Simulation summary

With r2SCAN+rVV10, we obtain for WTe$_{3}$O$_{9}$ [P$\bar{3}$, #147] a computed energy band gap of 3.2 eV.

Calculations on Mn$_{3}$Co$_{4}$As$_{4}$ [R3m, #160] with DFT (r2SCAN) yield a computed energy band gap of 0.0 eV.

Calculations on Li$_{2}$ZnNi$_{2}$TiO$_{6}$ [C2/m, #12] with hybrid DFT (HSE06) yield a computed energy band gap of 4.2 eV.

Calculations on TiSn$_{5}$O$_{12}$ [P$\bar{4}$2$_{1}$m, #113] with G0W0 with spin-orbit coupling yield a computed energy band gap of 3.2 eV.

With hybrid DFT (HSE06), we obtain for Zn$_{2}$SnSiN$_{4}$ [Pc, #7] a computed energy band gap of 2.9 eV.

With hybrid DFT (HSE06), we obtain for YCo$_{3}$O$_{6}$ [Pnma, #62] a computed energy band gap of 3.1 eV.

With r2SCAN+D4, we obtain for ZrBr$_{2}$ [P6$_{3}$/mmc, #194] a computed energy band gap of 0.8 eV.

Calculations on Sc$_{2}$TiC$_{3}$ [P$\bar{3}$m1, #164] with DFT (r2SCAN) yield a computed energy band gap of 0.0 eV.

Calculations on cubic BAs [F$\bar{4}$3m, #216] with evGW0 yield a computed energy band gap of 2.1 eV. As measured, it has a band gap of 1.83 eV (zincblende, single crystal, UV-Vis transmission).

Calculations on BaMoF$_{8}$ [P422, #89] with r2SCAN+rVV10 yield a computed energy band gap of 2.5 eV.

With hybrid DFT (HSE06), we obtain for B2OS2 [P63/mmc] a computed energy band gap of 4.1 eV.

Calculations on HfO(SeO$_{3}$) [C2/c, #15] with hybrid DFT (HSE06) yield a computed energy band gap of 5.5 eV.